r²SCAN+rVV10 predicts that Ac1 La1 N2 (space group Pc, No. 7) has an incompressibility of 108 GPa.

r2SCAN gives $\mathrm{H_{i}}$ in cubic Ga$_3$Pt$_2$Ge (space group Pn$\bar{3}$m, No. 224) an interstitial hydrogen binding energy of -0.85 eV, a partial atomic volume of a single added H atom of 6.6 Å^3 and a change in total magnetic moment of the cell on adding one H atom of 0.00 μ_B.

r2SCAN gives the (0001) rhombohedral GaIn$_2$ScO$_6$ surface (space group R3, No. 146) a surface energy of 1.31 J/m².

r2SCAN predicts that the (01$\bar{1}$2) rhombohedral PbIn$_6$HfB$_8$O$_{24}$ surface (space group R$\bar{3}$, No. 148) has a surface energy of 0.87 J/m².

r2SCAN predicts that Bi3PdGe2O11 (space group Pnnn) has a ΔH$_f$ of -1.31 eV/atom.

r2SCAN gives rhombohedral Ag$_2$PtF (space group R3m, No. 160) a ΔH$_f$ of -0.55 eV/atom.

HSE06 gives CuHgBe2InTe5 (space group C2) a magnetic moment of 0.00 μ_B/atom.

r²SCAN, against HSE06's band edges predicts that $\mathrm{Li_{Zn}}$ in orthorhombic ZnLaCsTe$_3$ (space group Cmcm, No. 63) has an acceptor charge transition level referenced to the VBM of 0.30 eV and a trap depth of the deepest defect level, relative to the nearest band edge of 0.30 eV.

r²SCAN+rVV10 gives monoclinic In$_2$Zr$_2$Si$_3$Te (space group P2$_1$/m, No. 11) a ΔH$_f$ of -0.58 eV/atom.

r2SCAN gives the (100) tetragonal VBO$_4$ surface (space group I$\bar{4}$, No. 82) a valence band maximum below the vacuum level of 8.91 eV.

r2SCAN gives orthorhombic VAuO$_3$ (space group Pbcm, No. 57) a V/N of 16.4 A^3/atom.

PBEsol predicts that hexagonal W$_4$Ta$_5$CsSi$_{18}$N$_{36}$ (space group P$\bar{6}$, No. 174) has a shear modulus of elasticity of 42 GPa and a Young's modulus E of 105 GPa.

r2SCAN gives monoclinic ZrYb$_4$N$_4$ (space group P2/m, No. 10) a ΔH$_f$ of -1.55 eV/atom.

r2SCAN predicts that the (11$\bar{2}$) monoclinic Ta$_{10}$C$_9$ surface (space group C2/m, No. 12) has a workfunction of 3.56 eV.

r2SCAN gives the (0001) trigonal PtReNb$_2$B$_5$ surface (space group P$\bar{3}$m1, No. 164) a workfunction of 5.13 eV.

r2SCAN predicts that the (010) orthorhombic Sc$_5$As$_4$Te surface (space group Immm, No. 71) has an adsorption energy of the undissociated NH$_3$ molecule with the r²SCAN meta-GGA of -1.13 eV.

r2SCAN predicts that AgCu2O4 (space group P21/c) has an incompressibility of 81 GPa.

r2SCAN predicts that orthorhombic Zn$_{15}$Li$_{17}$N$_{16}$ (space group Cmm2, No. 35) has an incompressibility of 122 GPa.

r²SCAN+rVV10 gives BaYThSnNS (space group P4/nmm) a magnetic moment of 0.00 μ_B/atom.

r2SCAN predicts that orthorhombic Ti$_2$Si (space group Fddd, No. 70) has a V/N of 15.5 A^3/atom.

r2SCAN predicts that hexagonal TaNaSe$_2$ (space group P6$_3$/mmc, No. 194) has a crystallographic density D$_x$ of 7.45 g/cm^3, an energy relative to competing phases of 15 meV/atom and an atomisation energy per atom of 4.60 eV/atom.

r²SCAN+U gives hexagonal Ta$_7$Cu$_3$O$_{19}$ (space group P6$_3$/m, No. 176) a crystallographic density D$_x$ of 8.60 g/cm^3 and an energy relative to competing phases of 9 meV/atom.

r2SCAN predicts that monoclinic Nb$_6$AlMgLiO$_{11}$ (space group P2$_1$/m, No. 11) has a magnetic moment of 0.00 μ_B/atom.

r2SCAN predicts that the (20$\bar{2}$1) hexagonal lanthanum fluoride sulfide surface (space group P6$_3$/mmc, No. 194) (remark: perhaps lowered by a distortion) has a surface energy of 0.68 J/m².

r²SCAN+rVV10 gives cubic Zn$_4$CuS$_4$Cl (space group P2$_1$3, No. 198) a shear modulus of elasticity of 25 GPa and a Young's modulus E of 67 GPa.

r2SCAN gives the (0001) surface of Ti3Au2C2 (space group P63mc) (remark: on the second side of (0001), O next to Au, H to Au and Ti) a final-state energy for H$_2$O dissociation onto adjacent sites (r2SCAN) of 1.06 eV.

r2SCAN predicts that a dilute O impurity in trigonal discandium carbide (space group P$\bar{3}$m1, No. 164) has a ΔH$_{sol}$(O on C site) of -6.86 eV, a heat of solution of oxygen on the carbon sublattice at the solubility limit of 0.13 eV and a volume change per O atom substituting for C of -7.7 Å^3.

r2SCAN predicts that the (01-12) surface of LuHf2B6 (space group R-3m) has a surface energy of 3.08 J/m².

r2SCAN gives BaAg2GeS4 (space group I222) a V/N of 23.9 A^3/atom. In the lab, BaAg2GeS4 (I-42m) shows a volume of 23.36 Å³/atom (diffraction).

r²SCAN+rVV10 predicts that cubic WCs$_6$O$_4$TeF$_2$ (space group F$\bar{4}$3m, No. 216) has a shear modulus of elasticity of 11 GPa and a Young's modulus E of 28 GPa.

r2SCAN gives Li2MgSiTe3Se (space group Pna21) a magnetic moment of 0.00 μ_B/atom.

r2SCAN predicts that triclinic MnZnN$_2$ (space group P1, No. 1) has a ΔH$_f$ of -0.22 eV/atom.